Task: estimate the r2SCAN meta-GGA result for RbRuF6(11-20) (R-3m) (7.8-Å-thick slab).
Answer: ionization potential 8.5 eV

Q: What does HSE06 hybrid DFT give for La4N2SSe2(010) (C2/m) (6.0-Å-thick slab)?
A: The ionization potential is 3.5 eV.

Q: What does HSE06 hybrid DFT give for the (110) surface of Al2SiTe (I-42d) (18.9 Å film)?
A: The ionization potential is 5.3 eV.

Task: estimate the DFT-LDA result for La2AgP2O(110) (C2/m) (12.1-Å-thick slab).
Answer: ionization potential 3.3 eV

Q: What does HSE06 hybrid DFT give for InAl2P2Sb(100) (I-4m2) (4.1-Å-thick slab)?
A: The ionization potential is 5.4 eV.

Q: What does WC give for the (010) surface of IrSiTe (P21/c) (12.5 Å film)?
A: The ionization potential is 5.0 eV.

Task: estimate the BEEF-vdW result for the (100) surface of YSc2N3 (Pmmn) (6.5 Å film).
Answer: ionization potential 3.4 eV

Q: What does HSE06 hybrid DFT give for Cs2PtH4(100) (P42/mnm) (12.2-Å-thick slab)?
A: The ionization potential is 4.9 eV.

Q: What does DFT (PBEsol) give for LaTaO4(001) (I41/a) (5.7-Å-thick slab)?
A: The ionization potential is 6.7 eV.

Q: What does HSE06+D3(BJ) give for a free-standing 2D crystal of orthorhombic CuGeO3 (Pmma) (2 ML) (remark: not the ground state)?
A: The ionization potential is 8.1 eV.

Q: What does HSE06 hybrid DFT give for Mg2HgZnSe4(100) (I-42m) (11.9-Å-thick slab)?
A: The ionization potential is 6.1 eV.

Q: What does HSE06 hybrid DFT give for Cs3ReO4(100) (I-42m) (13.4-Å-thick slab)?
A: The ionization potential is 3.5 eV.

Q: What does HSE06 hybrid DFT give for CdHg2Zn2Te5(100) (C2) (15.0-Å-thick slab)?
A: The ionization potential is 5.8 eV.

Q: What does r2SCAN+D3(BJ) give for a free-standing 2D crystal of ZrS2 (R-3m) (3 ML)?
A: The ionization potential is 6.8 eV.
Experiment gives ZrS2 (P-3m1) an ionisation energy of 6.9 eV (single crystal, (001) face, photoemission threshold).

Task: estimate the DFT (PBEsol) result for the (100) surface of In4AlPSb4 (Imm2) (8.9 Å film).
Answer: ionization potential 4.8 eV

Task: estimate the DFT (PBEsol) result for In2AlPAs2(100) (I-4m2) (6.2-Å-thick slab).
Answer: ionization potential 5.1 eV

Task: estimate the HSE06 hybrid DFT result for the (100) surface of Li4CuNBr2 (Immm) (9.1 Å film).
Answer: ionization potential 3.7 eV

Q: What does DFT (PBEsol) give for a thin film exposing the (0001) face of Ba2NiF6 (~9 Å thick, indexed on the ordered crystal's axes, outermost Ba replaced by Ca)?
A: The ionization potential is 5.2 eV.

Task: estimate the r2SCAN+D3(BJ) result for a free-standing 2D crystal of CaOBr (C2/m) (3 ML).
Answer: ionization potential 7.8 eV

Task: estimate the DFT (PBEsol) result for Ga6P5Sb(010) (Cm) (11.7-Å-thick slab).
Answer: ionization potential 4.9 eV

Task: estimate the HSE06 hybrid DFT result for the (11-20) surface of Cr2InCl6 (P-31m) (12.4 Å film).
Answer: ionization potential 6.9 eV

Q: What does r2SCAN meta-GGA give for a thin film exposing the (001) face of Sr2NF (~13 Å thick, outermost F replaced by H)?
A: The ionization potential is 2.6 eV.

Task: estimate the HSE06+D3 result for a free-standing 2D crystal of Hf2SnSe6 (C2/m) (1L nanosheet).
Answer: ionization potential 6.4 eV

Q: What does DFT (PBEsol) give for the (10-10) surface of Li4BaBi2 (R-3m) (7.0 Å film) (remark: doubtful: the cells may differ in a second way, such as a distortion that only some of them made, so their differences needn't come from the stated change)?
A: The ionization potential is 3.0 eV.